Calculated properties

formula, symmetry, measured, method, result
TiCuZn2, "F-43m, cubic", -, DFT (r2SCAN), states at the Fermi level 0.44 per eV per atom
Sc2CuAu, "Fm-3m, cubic", -, DFT (r2SCAN), mean Bader basin volume (Sc) 11.2 Å³; mean Bader basin volume (Cu) 20.9 Å³; mean Bader basin volume (Au) 29.5 Å³
Au2TiTe3, "C2/m, monoclinic", -, r2SCAN with spin–orbit coupling, r2SCAN gap with the coupling 0.08 eV
SnSiSe4, "P-42c, tetragonal", -, hybrid DFT (HSE06), calculated least direct gap 1.30 eV; calculated band gap with spin-orbit coupling 1.21 eV; calculated least direct gap with spin-orbit coupling 1.25 eV
CuAl, "C2/m, monoclinic", -, DFT (r2SCAN), width of hyperbolic range 0.00 eV; mean interband ε2 from 800 to 2500 nm 37
Ce3FeInS7, "P63, hexagonal", "volume = 22.76 Å³/atom (173 K, diffraction)", DFT (r2SCAN), volume 23.1 Å³ per atom
Pd6Cu3Ag2, "R-3m, rhombohedral", -, DFT (r2SCAN), "electrons per atom (filled shells, Pd 4d) 9.4; band centre from the Fermi level (filled shells, Pd 4d) -2.46 eV; electrons per atom (filled shells, Cu 3d) 9.8; band centre from the Fermi level (filled shells, Cu 3d) -2.12 eV; electrons per atom (filled shells, Ag 4d) 9.9; band centre from the Fermi level (filled shells, Ag 4d) -4.47 eV"
Zr4V4Ni3Ru, Amm2, -, DFT (r2SCAN), mean Bader charge (Zr) 1.22 e; mean Bader charge (V) 0.10 e; mean Bader charge (Ni) -1.01 e; mean Bader charge (Ru) -2.25 e
MgAg6, "R-3m, rhombohedral", -, DFT (r2SCAN), unscreened plasma energy of free electrons 8.49 eV; least unscreened plasma energy over polarisations 8.28 eV; lowest plasmon 6.97 eV; plasmonic quality −ε1/ε2 at 633 nm 11; sunlight absorbed by an opaque piece 7 %; daylight through a 10 nm film 55 %
La2PdGa10, "I4/mmm, tetragonal", -, DFT (r2SCAN), quadrupole coupling size (Pd) 10.0 MHz; highest NQR line (Pd) 3.01 MHz
NiRu3P4, "Pm, monoclinic", -, DFT (r2SCAN), interband ε2 (0.5 eV) 24; interband ε2 (0.75 eV) 20; interband ε2 (1 eV) 20; interband ε2 (1.25 eV) 24; interband ε2 (1.5 eV) 21; interband ε2 (2 eV) 18
CrTiVSe4, "Cm, monoclinic", -, DFT (r2SCAN), volume 19.9 Å³ per atom